When Ga2At3 in I41/amd is calculated with PET-MAD-S 1.6 (machine-learned potential), the cell volume per atom is 37.7 Å³/atom.

We ran GGA-PBEsol on rhombohedral ordered Sr₀.₅Ba₀.₅S₀.₅Se₀.₅ in R3m and found that its cell volume per atom is 30.7 Å³/atom.

We ran HISS on tetragonal Co₄Al₃Ge in P4/mmm (remark: doubtful) and found that its cell volume per atom is 11.5 Å³/atom.

When tetragonal ordered AlAs₀.₄Sb₀.₆ in I4̄m2 (-1% biaxial strain in the (001) plane) is calculated with MS0, the cell volume per atom is 26.7 Å³/atom.

Experiment gives MgSiO3 (Pbca) at ambient pressure a volume of 10.43 Å³/atom (diffraction). We ran PET-OMAD-S (machine-learned potential) on MgSiO3 in R32 (at 2 GPa) and found that its cell volume per atom is 8.7 Å³/atom.

When tetragonal YNb₂Ru₃ in P4/mmm is calculated with GGA-PBEsol, the cell volume per atom is 16.8 Å³/atom.

We ran r²SCAN on TaWMo2N4 in P-3m1 (at 12 GPa) and found that its cell volume per atom is 9.9 Å³/atom.

We ran PET-OMAD-S+D3(BJ) (machine-learned potential) on tetragonal Al₃P₂As in I4̄m2 and found that its cell volume per atom is 20.7 Å³/atom.

When PoGa2S4 in I4/m is calculated with r²SCAN, the cell volume per atom is 24.9 Å³/atom.

We ran Stillinger-Weber (force field) on trigonal Cd₄Zn₂STe₅ in P3m1 and found that its cell volume per atom is 30.2 Å³/atom.

When tetragonal SrIn₂ in I4₁/amd is calculated with PET-MAD-S 1.6 (machine-learned potential), the cell volume per atom is 32.1 Å³/atom.

We ran r²SCAN on orthorhombic La₂Y₂O₄TeSe in Amm2 (+2% biaxial strain in the (001) plane) and found that its cell volume per atom is 20.6 Å³/atom.

We ran MS-B86bl on Pd2Cd3 in P-3m1 and found that its cell volume per atom is 19.7 Å³/atom.

In experiments on unstrained Mg3BN3 (P63/mmc), the volume is 12.46 Å³/atom (diffraction). We ran GGA-PBEsol on tetragonal Mg₃BN₃ in P4/mmm (+2% uniaxial strain along [001]) and found that its cell volume per atom is 10.8 Å³/atom.

Experimentally, unstrained Si (Ia-3) has a volume of 18.26 Å³/atom (diffraction). We ran r²SCAN on Si-III (+1% biaxial strain in the (111) plane) and found that its cell volume per atom is 18.6 Å³/atom.

When orthorhombic AlB₃P₂Sb₂ in Cmm2 is calculated with LDA, the cell volume per atom is 16.4 Å³/atom.

In experiments on Y2AlSi2 (Immm), the volume is 20.17 Å³/atom (diffraction). When orthorhombic Y₂AlSi₂ in Immm is calculated with PET-MAD-S 1.6 (machine-learned potential), the cell volume per atom is 20.3 Å³/atom.

We ran r2SCAN+D3(BJ) on triclinic H₂AlI₅ in P1 and found that its cell volume per atom is 35.1 Å³/atom.

We ran r2SCAN+SOC on Li2HgSiS2Se2 in Fmm2 and found that its cell volume per atom is 22.2 Å³/atom.

We ran r2SCANh+SOC on rhombohedral ordered Ca₂NCl₀.₅I₀.₅ in R3̄m and found that its cell volume per atom is 20.8 Å³/atom.

When rhombohedral Lu₂In₂GaN₅ in R3̄m is calculated with OFR2, the cell volume per atom is 12.2 Å³/atom.

We ran PET-OMAD-S (machine-learned potential) on rhombohedral YScP₂ in R3̄m and found that its cell volume per atom is 20.0 Å³/atom.

When rhombohedral MgMnC₂O₆ in R3̄ is calculated with r²SCAN, the cell volume per atom is 9.7 Å³/atom.

Measurements on unstrained C (Fd-3m) find a volume of 5.67 Å³/atom (293 K, diffraction). When rhombohedral C in R3̄m (+3.6% uniaxial strain along [0001]) is calculated with GFN1-xTB (tight binding), the cell volume per atom is 8.9 Å³/atom.

We ran LDA on trigonal CsLiZnF₆ in P312 (remark: doubtful: it relaxed to a cell whose proportions differ from the given one's by over 8%) and found that its cell volume per atom is 14.5 Å³/atom.

We ran BEEF-vdW on Hf4AsPTe4 in C2/m and found that its cell volume per atom is 26.3 Å³/atom.

When hexagonal GaSH in P6̄m2 is calculated with SG4, the cell volume per atom is 11.6 Å³/atom.

When tetragonal CaAl₂S₄ in I422 is calculated with revTPSS, the cell volume per atom is 21.7 Å³/atom.

When monoclinic ordered ZnSe₀.₂₅S₀.₅Te₀.₂₅ in Cm (+1.2% uniaxial strain along [100]) is calculated with Stillinger-Weber (force field), the cell volume per atom is 23.0 Å³/atom.

In experiments on unstrained AlSb (F-43m), the volume is 28.86 Å³/atom (diffraction). When AlSb in F-43m (+1.5% biaxial strain in the (110) plane) is calculated with PET-OMAD-S (machine-learned potential), the cell volume per atom is 29.8 Å³/atom.

We ran HSE on tetragonal Pt₃AuZn₂ in P4/mmm and found that its cell volume per atom is 15.0 Å³/atom.

When FrAgCu2Se2 in C2/m (+1% biaxial strain in the (010) plane) is calculated with TM, the cell volume per atom is 30.6 Å³/atom.